DFT results

Formula	Space group	System	Method	Remark	Result	measured
BeSO4	I-4	-	PBEsol	without LO-TO splitting	highest zone-center phonon frequency 1093 cm-1	-
IrRu5	R32	-	r2SCAN	-	volume 13.6 Å³/atom	-
MoTiGe	P3m1	-	r2SCAN	-	resistivity times mean free path, ρλ (along c) 21.11 10⁻¹⁶ Ω m²	-
WZrN	P3m1	-	r2SCAN	-	resistivity from phonons at 300 K (in the basal plane) 27.39 μΩ cm; resistivity from phonons at 300 K (along c) 20.03 μΩ cm; electron-phonon coupling constant λ 0.556; electrons' mean free path at 300 K 5.554 nm	-
A15 SnTa3	-	-	LDA	-	volume 17.7 Å³/atom	volume 18.36 Å³/atom (diffraction)
rocksalt niobium(IV) carbide	Fm-3m	pressurized to 2 GPa	PET-OMAD-S (machine-learned potential)	-	shear modulus (Hill average) 137.2 GPa; Young's modulus (Hill average) 352.5 GPa; elastic constant C11 555.1 GPa; elastic constant C12 132.5 GPa; elastic constant C44 102.0 GPa; Poisson's ratio (Hill average) 0.285	NbC (Fm-3m) at ambient pressure: shear modulus 167 GPa (average shear modulus), Young's modulus 580 GPa; NbC (cubic, Fm-3m) at ambient pressure: Poisson's ratio 0.22 (293 K); NbC (rock salt, Fm-3m) at ambient pressure: C11 620 GPa (single crystal), C12 200 GPa (single crystal), C44 150 GPa (single crystal)
CsCl-type AgMg	-	-	optB86b-vdW	without LO-TO splitting	highest zone-center phonon frequency 205 cm-1	-
GeC (germanium carbide)	R-3m	+2.4% uniaxial strain parallel to [0001]	GFN1-xTB (tight binding)	-	volume 13.1 Å³/atom	-
AlN (aluminium nitride)	-	biaxial ε_∥ = +2%, (0001) plane	LAK	-	calculated band gap 4.92 eV	unstrained AlN (hexagonal, P63mc): band gap 6.28 eV (0 K)
vacancy-ordered double perovskite Cs2SnCl6	Fm-3m	+1% biaxial strain in the (001) plane, other dimensions held	r2SCAN	-	mean electron effective mass 0.63 m_e	-
Mg2BaSb2	P-3m1	pressurized to 3 GPa	LAK	-	mean electron effective mass 0.35 m_e	-
CdHgS2	P-4m2	-	LDA	-	mean electron effective mass 0.04 m_e	-